DFT results

PBEsol gives In2GaAlO6 (R3) a bulk modulus of 195 GPa.
LDA gives scandium gallium nitride (ScGaN$_2$) (P4/mmm) (using the ScAlN$_2$ cell parameters) a bulk modulus of 280 GPa.
PET-OMat-S (machine-learned potential) predicts that the Pt-Ni-Fe compound PtNi$_2$Fe$_3$ (P3m1) has a bulk modulus of 179 GPa.
r²SCAN predicts that γ′-TiNi$_3$ has a bulk modulus of 211 GPa.
optB88-vdW gives rubidium zinc arsenide (RbZn$_4$As$_3$) (P4/mmm) a bulk modulus of 32 GPa.
PBEsol predicts that CoAl3 (P4/mmm) has a bulk modulus of 113 GPa.
r²SCAN gives hafnium zinc germanide (HfZn$_2$Ge) (P4/mmm) a bulk modulus of 115 GPa.
PBEsol predicts that niobium tantalum silicide (NbTaSi$_2$) (P4/mmm) has a bulk modulus of 167 GPa.
MACE-MPA-0 (machine-learned potential) predicts that Pt$_7$NiGe$_3$Si$_5$ (Pm) has a bulk modulus of 170 GPa.
PBE predicts that CdHgZn2S4 (P3m1) has a bulk modulus of 58 GPa.
PBE gives Mg4HfSiO8 (C2/m) a bulk modulus of 146 GPa.
PET-OMAD-S (machine-learned potential) predicts that ZrSiC$_2$ (P3m1) has a bulk modulus of 162 GPa.
PBE+D3(BJ) gives rock-salt InP a bulk modulus of 84 GPa. In the lab, it shows a bulk modulus of 130 GPa (NaCl, high-pressure phase, extrapolated to zero pressure, ADXD).
MACE-MPA-0 (machine-learned potential) gives palladium iridium platinum germanide (Pd$_2$IrPtGe$_4$) (Pm) a bulk modulus of 137 GPa.
PET-MAD-S 1.6+D3(BJ) (machine-learned potential) predicts that Sb2SSeTe (R3m) has a bulk modulus of 30 GPa.
PET-MAD-S 1.6 (machine-learned potential) gives InGaAlN3 (Cm) a bulk modulus of 179 GPa.
PET-OMAD-S (machine-learned potential) gives the Li-Sn compound Li$_7$Sn$_2$ (Cmmm) a bulk modulus of 28 GPa.
PET-MAD-S 1.6 (machine-learned potential) predicts that PbSe (Fm-3m) (on the lattice of PbS) has a bulk modulus of 74 GPa. In the lab, unstrained PbSe (cubic, Fm-3m) shows a bulk modulus of 47.7 GPa (from elastic constants).
SevenNet-0+D3(BJ) (machine-learned potential) gives half-Heusler TiNiSi a bulk modulus of 162 GPa.
SevenNet-l3i5 (machine-learned potential) gives zirconium molybdenum nitride (ZrMoN$_2$) (P$\bar{3}$m1) a bulk modulus of 331 GPa.
CHGNet 0.3.0 (machine-learned potential) predicts that fcc Co has a bulk modulus of 121 GPa. Experimentally, it has a bulk modulus of 187 GPa (fcc).
LDA predicts that Al$_2$AsP (P3m1) has a bulk modulus of 82 GPa.
PET-OMat-S (machine-learned potential) predicts that Ag2 Ce1 Co3 (P6/mmm) has a bulk modulus of 109 GPa.
PBE+D3(BJ) gives MoSeTe (R3m) a bulk modulus of 54 GPa.
MACE-MPA-0 (machine-learned potential) gives Nb2FePt3 (R-3m) (remark: not the ground state) a bulk modulus of 211 GPa.
MACE-MPA-0+D3(BJ) (machine-learned potential) gives LiBH$_8$O$_7$ (P$\bar{1}$) a bulk modulus of 34 GPa.
MACE-MPA-0 (machine-learned potential) gives Hf5NbC6 (C2/m) a bulk modulus of 293 GPa.
PET-OMat-S+D3(BJ) (machine-learned potential) gives In$_4$Se$_3$S (P3m1) a bulk modulus of 27 GPa.
PBEsol predicts that B2 NiAl (Pm-3m) has a bulk modulus of 174 GPa. Measurements on it find a bulk modulus of 158 GPa.
PBEsol gives In$_5$GaP$_5$Sb (P3m1) (using the In$_5$GaAs$_5$Sb cell parameters) a bulk modulus of 40 GPa.
PET-MAD-S 1.6+D3(BJ) (machine-learned potential) gives Cd3Hg2S3Se2 (R3m) a bulk modulus of 56 GPa.
vdW-DF predicts that ferroelectric LiNbO$_3$ has a bulk modulus of 100 GPa. In experiments on it, the bulk modulus is 112 GPa.